Calculations on Br1 Cd1 Cl5 Cs2 Pb1 (Pmmm) with DFT (PBEsol) yield a volume per atom of 32.6 Å³/atom.
In experiments on In1 Li1 (Fd-3m), the volume is 19.53 Å³/atom (diffraction). With DFT (PBEsol), we obtain for In1 Li1 (Pm-3m) a volume per atom of 18.5 Å³/atom.
With rVV10, we obtain for Fe1 Mn1 P2 Te6 (R3) (remark: doubtful) a volume per atom of 26.0 Å³/atom.
Experimentally, PdSi (Pnma) has a volume of 14.65 Å³/atom (diffraction). With DFT (PBEsol), we obtain for MnP-type PdSi a volume per atom of 14.5 Å³/atom.
With DFT (PBEsol), we obtain for Ga8 Hf1 Na1 (C2/m) a volume per atom of 18.9 Å³/atom.
Calculations on Ge4 S1 Sn1 Te4 (R3m) with DFT (PBEsol) yield a volume per atom of 25.8 Å³/atom.
Calculations on Ba2 O6 Pb1 Sn1 (P4/mmm) with DFT (PBEsol) yield a volume per atom of 14.9 Å³/atom.
When Ge (Fd-3m) is measured, the volume is 22.63 Å³/atom (298 K, diffraction). With PET-OMat-S (machine-learned potential), we obtain for 4H-Ge a volume per atom of 24.0 Å³/atom.
Measurements on Ag1 Li1 (Pm-3m) find a volume of 15.90 Å³/atom (diffraction). Calculations on Ag1 Li1 (P4/mmm) with r2SCAN+rVV10 yield a volume per atom of 15.2 Å³/atom.
Calculations on CuPt-ordered InGaSb2 (R3m) with r2SCAN meta-GGA yield a volume per atom of 32.0 Å³/atom.
Calculations on Al3 Ga2 In1 P6 (P1) with DFT (PBEsol) yield a volume per atom of 21.1 Å³/atom.
With DFT (PBEsol), we obtain for half-Heusler LaPtBi a volume per atom of 27.0 Å³/atom.